Crystal & Space group & System & Method & Remark & Result & experiment \\
\hline
NiCu5Pt2 & I4/mmm, no. 139 & +1% biaxial strain in the (100) plane & PBEsol & without LO-TO splitting & maximum zone-center phonon frequency (no LO-TO splitting) 260 1/cm & - \\
V5ZrC6 & P4/mmm, no. 123 & on the lattice of ZrTi5C6 & PBEsol & - & theoretical energy band gap 0.00 eV & - \\
Ge3SnO6 & R-3 & - & MACE-MPA-0 (machine-learned potential) & - & formation enthalpy -1.36 eV per atom & - \\
A15 Mo3Al & Pm-3n & - & MACE-MPA-0 (machine-learned potential) & - & formation enthalpy -0.24 eV per atom & - \\
Si3O4 & P21/c, no. 14 & - & r²SCAN+rVV10 & - & volume per atom 9.5 Å3/atom & - \\
CaYPt4In2 & P-6m2 & - & PET-OMat-S (machine-learned potential) & - & G_Hill 32.75 GPa; Young's modulus (Voigt–Reuss–Hill average) 88.09 GPa; elastic stiffness c11 157.2 GPa; elastic stiffness c12 98.14 GPa; elastic stiffness c13 59.04 GPa; elastic stiffness c33 124.2 GPa & - \\
rutile hafnium oxide & - & at 2.5 GPa & r²SCAN & - & unit cell dimension a 4.817 angstrom; cell parameter along the c axis 3.213 angstrom; density ρ 9.375 g/cm3; average nearest-neighbor distance 2.078 angstrom; avg. NN distance at the Hf site (6 neighbors) 2.082 angstrom & HfO2 (phase not stated) at ambient pressure: density 10.2 g/cm³ \\
Ni3RbCs2H9 & R-3m, no. 166 & - & MACE-MPA-0 (machine-learned potential) & - & B0 32 GPa & - \\
PtCa2SrBa & P4/mmm, no. 123 & - & PBEsol+SOC & - & DOS near EF (about ±0.2 eV) 0.762 states/eV per atom & - \\
AlGaIn3As5 & Imm2, no. 44 & - & r²SCAN & - & lowest optical phonon frequency at Γ (imaginary shown as negative) 47.42 1/cm; κl,avg (300 K) 15.98 W m⁻¹ K⁻¹; mean κ_lat of the monoisotopic crystal at room temperature 16.02 W m⁻¹ K⁻¹ & - \\
ZnMgSe2 & P-4m2, no. 115 & at 1 GPa & SCAN+rVV10 & - & volume per atom 23.7 Å3/atom & - \\
SiGe & R-3m & +1% biaxial strain in the (11-20) plane & PET-OMat-S (machine-learned potential) & without LO-TO splitting & maximum zone-center phonon frequency (no LO-TO splitting) 468 1/cm & Si0.5Ge0.5 (diamond-type random alloy, Fd-3m): highest zone-centre phonon 490 cm⁻¹ (film, 300 K, Raman scattering) \\
Zn2HgCdS4 & P-42m, no. 111 & - & r²SCAN & - & lowest optical phonon frequency at Γ (imaginary shown as negative) 41.37 1/cm & - \\
HfWB2 & Amm2 & - & WC & - & DOS near EF (about ±0.2 eV) 0.173 states/eV per atom; Fermi-surface average of vF 5.039 10⁵ m/s & - \\
CuBa2Si & R3m, no. 160 & on the lattice of Ba2PtSi & SCAN & - & DOS near EF (about ±0.2 eV) 0.668 states/eV per atom; Fermi-surface average of vF 3.195 10⁵ m/s & - \\
Pt2YCa & P4/mmm, no. 123 & - & LDA & doubtful: it includes the strain energy of another functional's geometry & formation enthalpy -1.05 eV per atom & - \\
AlCdAgS3 & Cm, no. 8 & - & optB88-vdW+U & - & volume per atom 22.9 Å3/atom & - \\
AlGa3P3Sb & Amm2, no. 38 & - & AK13 & - & electron effective mass 0.27 m_0 & - \\
defect chalcopyrite cadmium thioaluminate & I-4, no. 82 & - & DD-r²SCANH & - & theoretical energy band gap 4.74 eV & band gap 4.2 eV (tetragonal, approximate) \\
HgCd3STe3 & P3m1, no. 156 & - & BEEF-vdW & - & volume per atom 34.8 Å3/atom & - \\
Pb2HfGeN4 & Cm & - & r²SCAN & - & harmonic mean of the directional hole effective masses 0.803 m_0 & - \\
Mo3Ru & Immm & - & r²SCAN & - & formation enthalpy 0.12 eV per atom & - \\
WAgGa & P4/nmm & - & HSE06 & - & volume per atom 16.3 Å3/atom & - \\
AlGa2SbTe3 & Cm, no. 8 & - & LDA & - & lowest optical phonon frequency at Γ (imaginary shown as negative) 29.54 1/cm & - \\
SnCuYSe2S & Cc, no. 9 & - & PBEsol & - & electron effective mass 0.47 m_0 & - \\
SiSn & P63mc, no. 186 & - & LDA & - & volume per atom 25.9 Å3/atom & - \\
K3Br2ClF6 & C2/m, no. 12 & - & r²SCAN & - & max. Γ phonon freq. (computed cell) 462.2 1/cm; alloy formation enthalpy from the C2/m parent compounds KClF2 and KBrF2 1.235 meV/atom & - \\
LuFClI & R3m, no. 160 & - & rVV10 & doubtful & harmonic mean of the directional hole effective masses 0.598 m_0 & - \\
PdV & P4/nmm, no. 129 & - & HSE06 & - & volume per atom 14.0 Å3/atom & - \\
zircon lutetium orthovanadate & - & +2% uniaxial strain along [110] & r²SCAN & - & volume per atom 12.8 Å3/atom & unstrained LuVO4 (I41/amd): volume 12.80 Å³/atom (298 K, diffraction) \\
Ca3Mg & P63/mmc & - & PBEsol & - & elastic stiffness c33 48.85 GPa; elastic stiffness c44 4.27 GPa; max. Γ phonon freq. (computed cell) 189.6 1/cm; ΔE_mix vs. P63/mmc Mg and P63/mmc Ca -16.55 meV/atom; ν (Hill average) 0.348; longitudinal sound speed in the polycrystalline material 4.215 km/s & - \\
rutile germanium dioxide & P42/mnm, no. 136 & -2% uniaxial strain along [001] & r²SCAN & - & theoretical smallest direct gap 2.631 eV & unstrained GeO2 (rutile, P42/mnm): band gap 4.68 eV (10 K, optical absorption) \\